orthorhombic WTa2 (Cmcm)
functional: HSE06 hybrid DFT
DOS within ~0.2 eV of EF: 0.669 states/eV per atom

TaW6 (I4/mmm), (001) surface, 11.1 Å film
functional: DFT-LDA
DOS within ~0.2 eV of EF: 1.014 states/eV per atom

rhombohedral WNbTa2C3(11-20) slab (R3m), 7.7 Å thin film
functional: HISS
DOS within ~0.2 eV of EF: 0.408 states/eV per atom

tetragonal Ni3PdPtFe5(1 1 0) slab (P4mm), 5.5 Å thin film
functional: GGA-PBEsol
average nearest-neighbor distance: 2.462 Å
film thickness (nucleus to nucleus): 3.891 Å
min. internuclear distance: 2.375 Å

BaLa2Se3 (P-3m1)
functional: r2SCAN meta-GGA
unit-cell edge length a: 4.407 Å
length of lattice vector c: 10.97 Å
crystallographic density Dx: 5.870 g/cm³
average nearest-neighbor distance: 3.100 Å
min. internuclear distance: 3.049 Å

triclinic WCuO4, Bi substitutional on W, 1 out of 4
functional: Hartree-Fock
remark: not the ground state; doubtful
calculated widest band gap in the vicinity of the Fermi level: 10.84 eV
calculated HOMO-LUMO energy gap ΔEHL: 10.84 eV
measured: undoped WCuO4 (triclinic, wolframite-related, P-1): band gap = 2.3 eV (300 K, optical absorption)

InSbO3 (R-3), sheet, 1 layer
functional: r2SCAN+D3(BJ)
energy of cleavage: 0.2 J m-2

monoclinic Nb3TaZr2N6 (Pm), P substitutional on N (next to 3 Nb and 3 Zr), 1 out of 12
functional: MACE-MPA-0 (machine-learned potential)
substitutional energy: 2.5 eV